Formula & Symmetry & System & Method & Remark & Result & experiment \\
\hline
TaW2N3 & P-62m & - & MACE-MPA-0 (machine-learned potential) & - & minimum optical phonon frequency ω_min at the Γ point (imaginary modes negative) 115.5 1/cm & - \\
AlAu2Sc & Fm-3m, No. 225 & - & GGA-PBEsol & - & average volume per atom 17 Å³ per atom & - \\
Ba3PbSe4 & Pm-3m, No. 221 & - & DFT-LDA & doubtful: the cell and its end members may not have kept one structure & excess enthalpy over a mechanical mixture of Fm-3m BaSe and Fm-3m PbSe 26.20 meV/atom & - \\
CuLaSe2 & R-3m, No. 166 & - & r2SCAN meta-GGA & - & average volume per atom 33 Å³ per atom & CuLaSe2 (P21/c): volume 23.06 Å³/atom (diffraction) \\
BN & F-43m & -4.5% biaxial strain in the (001) plane, other dimensions held & SevenNet-0+D3(BJ) (machine-learned potential) & - & strain energy 71.58 meV/atom; average of the two in-plane principal stresses (tension taken as positive) -48.37 GPa & - \\
Nb2CSn MAX phase & P63/mmc & - & GGA-PBEsol & - & average volume per atom 16 Å³ per atom & - \\
AgBaFS & P4/nmm, No. 129 & - & HSE06+D3(BJ) & - & calculated min. direct gap 2.689 eV & - \\
zinc-blende CdSe & F-43m & +0.5% biaxial strain in the (001) plane & GLLB-SC & - & hole conductivity effective mass (directional harmonic mean) 0.238 m_0 & unstrained CdSe (P63mc): hole mass 0.6 m_e (density-of-states) \\
α-titanium & - & P = 10 GPa & GGA-PBEsol & - & volume strain ε_V -7.109 % & - \\
Co6TiW & P-6m2, No. 187 & - & r2SCAN meta-GGA & - & minimum optical phonon frequency ω_min at the Γ point (imaginary modes negative) 131.0 1/cm & - \\
ordered Cd0.5Hg0.5Se & P3m1, No. 156 & - & GGA-PBE & - & formation energy from the elements -0.4 eV atom⁻¹ & - \\
N3Ta2W & P-6, No. 174 & - & GGA-PBEsol & without LO-TO splitting & highest phonon wavenumber at q = 0 (without LO–TO splitting) 670 1/cm & - \\